First-principles data

TlScS2 (space group R-3m, no. 166) | hybrid DFT (HSE06) | net spin moment: 0.00 μB per atom
elpasolite Cs2NaSmF6 | DFT (r2SCAN) | mean atomic volume: 19.0 Å^3/atom
CdGeO3 (space group C2/c), (110) surface | DFT (r2SCAN) | surface energy γ: 0.76 J/m²
chalcopyrite BeSnP2, substitutional chromium on the tin site | the study of a defect (r2SCAN, against HSE06's band edges) | E_form (mid-gap Fermi level, growth conditions favoring the defect): 1.49 eV
Zr2Rh6H (space group Fm-3m, no. 225) | DFT (r2SCAN) | net spin moment: 0.00 μB per atom
PuTa2Ru3 (space group P-3m1, no. 164) | DFT (r2SCAN) | theoretical VBM–CBM gap: 0.00 eV
ordered In0.5Al0.5N (space group Pna21, no. 33) | a calculation of effective masses (r2SCAN on HSE06's structure, without spin-orbit coupling) | absolute CBM offset between spin channels: 0.00 eV | energy separation to the next conduction band at the CBM: 2.63 eV | minimum splitting between the top two valence bands near the VBM: 0.00 eV | smallest principal effective mass of holes: 1.42 m0 | hole effective mass in the heaviest direction: 2.60 m0 | energy separation between the VBM and the opposite-spin valence band edge: 0.00 eV
Sr3Ga2 (space group C2/m, no. 12) | r2SCAN+rVV10 | modulus of rigidity: 14 GPa | elastic modulus (E): 35 GPa
(100)-oriented Ba4GeAs4 surface (space group P-43n, no. 218) | DFT (r2SCAN) (remark: may be polar) | surface energy γ: 0.45 J/m²
ordered GeTe0.5Se0.5 (space group R-3m, no. 166) | DFT (r2SCAN) | crystallographic density D_x: 5.99 g/cc | ΔE vs. competing phases: 97 meV per atom | atomisation energy per atom: 3.19 eV atom⁻¹
Hf3P (space group I-4, no. 82) | DFT (r2SCAN) | proportion of the equilibrium crystal habit covered by {001} faces: 1.6 %
beta-Nb2C, dilute solid solution of titanium | DFT (r2SCAN) | E_sol(Ti): -0.31 eV | solution energy of Ti at the solubility limit: 0.29 eV | relaxation volume of the Ti solute: -1.4 Å³
(101)-oriented ordered Hg0.75Zn0.25Te surface (space group I-42m, no. 121) | r2SCAN+rVV10 | surface energy γ: 0.36 J/m²
Gd2Ni3Si (space group P63/mmc, no. 194) | r2SCAN+rVV10 (remark: the magnetic order is undecided) | largest atomic magnetic moment: 7.07 μ_B | magnetic polarization J: 0.00 T | abs(P(E_F)): 0.00 % | E(lowest non-FM order) − E(FM): -4 meV per magnetic atom
BaAu2S2 (space group I41/amd), (103) surface | r2SCAN+rVV10 | surface energy γ: 0.58 J/m²
LaMg4In2 (space group P42/mnm, no. 136) | DFT (r2SCAN) | crystallographic density D_x: 4.35 g/cc | ΔE vs. competing phases: 21 meV per atom | atomisation energy per atom: 2.53 eV atom⁻¹ | density of states at the Fermi level: 0.56 per eV per atom
LaPd2Ga3 (space group P6/mmm) | DFT-PBEsol | incompressibility: 117 GPa
LiSbO3 (space group R-3, no. 148) | DFT (r2SCAN) | modulus of rigidity: 27 GPa | elastic modulus (E): 72 GPa
Be8Sn7CAs12P4 (space group P1, no. 1) | r2SCANh | theoretical VBM–CBM gap: 1.08 eV
SrZr(PO4)2 (space group P-1, no. 2) | r2SCAN+rVV10 | crystallographic density D_x: 3.98 g/cc | ΔE vs. competing phases: -4 meV per atom | atomisation energy per atom: 6.26 eV atom⁻¹
Y4PtS2 (space group Cmcm, no. 63), elements: metals | DFT (r2SCAN) (remark: another defect is cheaper) | lowest antisite pair formation energy: 5.87 eV
(001)-oriented Pd4Se surface (space group P-421c, no. 114) | DFT (r2SCAN) | work function Φ: 4.94 eV
NiTe (space group R-3m, no. 166) | optB86b-vdW | mean atomic volume: 21.0 Å^3/atom [experiment: NiTe (P63/mmc): volume = 18.15 Å³/atom (diffraction)]
(100)-oriented C16 Zr2Ni surface, nonmagnetic calculation | r2SCAN+rVV10 | work function Φ: 3.83 eV